dicopper antimonide in #129 was studied in OFR2, where its heat of formation equals 0.03 eV per atom. As measured, it has a formation enthalpy of -0.04 eV/atom (thermochemical compilation).